DFT results

r2SCAN meta-GGA run on rhombohedral BeCd2ZnSe4 (space group R3m) (remark: without LO-TO splitting) finished: maximum zone-center phonon frequency (no LO-TO splitting) = 528 cm-1
DFT (PBEsol) run on hexagonal AuInSn (space group P6_3mc) (remark: without LO-TO splitting) finished: maximum zone-center phonon frequency (no LO-TO splitting) = 130 cm-1
PET-OMat-S (machine-learned potential) run on monoclinic Mn2FeCoHfZrSi4 (space group P2) finished: bulk modulus = 164 GPa
DFT (PBEsol) run on rock-salt ZrN (space group Fm-3m), +1.5% biaxial strain in the (111) plane finished: resistivity–mean free path product in the basal plane = 6.711 10⁻¹⁶ Ω m², c-axis resistivity scaling figure of merit (ρ0λ) = 6.739 10⁻¹⁶ Ω m², energy difference ΔE with respect to the unstrained lattice = 6.795 meV atom⁻¹, half-trace of the in-plane stress tensor (compression negative) = 6.258 GPa
r2SCAN+D3(BJ)-ATM run on hexagonal TiS (space group P-6m2) finished: cell volume per atom = 15 Å³/atom [experiment: TiS (R-3m): volume 14.86 Å³/atom (diffraction)]
SevenNet-l3i5 (machine-learned potential) run on NbMoRu (space group P4/nmm) finished: c44 = 49.77 GPa, Hill-averaged Poisson ratio = 0.412, longitudinal wave velocity of the polycrystalline aggregate = 5.272 km/s, transverse acoustic velocity vT in polycrystalline form = 2.044 km/s, Debye temperature from elastic wave velocities = 272.7 K
DFT (PBEsol) run on tetragonal TaGe (space group I4_1md) finished: heat of formation = -0.1 eV atom⁻¹
r2SCAN+D3(BJ) run on orthorhombic Al5N3O3 (space group Pmm2) finished: average high-frequency dielectric constant = 3.356, direction-averaged n(0) = 1.832